Calculations on Mn3Sn [P63/mmc] (no spin) with LAK yield a density of states within about 0.2 eV of the Fermi level of 2.346 states/eV per atom and an energy relative to the ferromagnetic start of 1611 meV per Mn atom.
As measured, CdSe (F-43m) has a band gap of 1.7 eV (sphalerite, 300 K, direct). Calculations on zinc-blende cadmium selenide with HSE06 hybrid DFT yield a theoretical band gap of 1.43 eV.
With DFT (PBEsol), we obtain for YFe4Al8 [I4/mmm] an energy of formation of -0.45 eV/atom.
With DFT (PBE), we obtain for a sheet of LiInCl4 a lowest optical phonon at the zone centre (negative if imaginary) of 87.99 cm⁻¹.
With DFT-LDA, we obtain for wurtzite Si0.5Ge0.5 (-1.5% uniaxial strain along [1-100]) a lowest optical phonon at the zone centre (negative if imaginary) of 71.41 cm⁻¹.
With DFT (PBE), we obtain for InAg3O2 [Pmma] an energy of formation of -0.20 eV/atom.
With DFT (PBEsol), we obtain for HfTaNbN3 [P21/m] a volume of 10.8 Å³/atom.
In the lab, MnCo2Si (Fm-3m) shows a Debye temperature of 520 K (calorimetric, low-temperature specific heat). Calculations on Heusler MnCo2Si with r2SCAN meta-GGA yield an elastic Debye temperature of 612.1 K.
With PBE+D3, we obtain for ordered Hg0.5Zn0.5Te [P3m1] (P3m1 order with 33% unlike pairs) (remark: doubtful: it includes the strain energy of another functional's geometry) an energy of formation of -0.22 eV/atom.
Calculations on CdHg5Te6 [C2] with DFT-LDA yield an energy of formation of -0.13 eV/atom.
With DFT-LDA, we obtain for ordered Hf0.5Ti0.5NbO4 [Cmm2] (+1.5% biaxial strain in the (010) plane) a largest spin moment on one atom of 0.000 μB.
Calculations on SnGe2N4 [R3m] (+3.6% shear strain between [1-100] and [11-20]) with DFT (PBEsol) yield a mean electron mass of 0.15 m_e.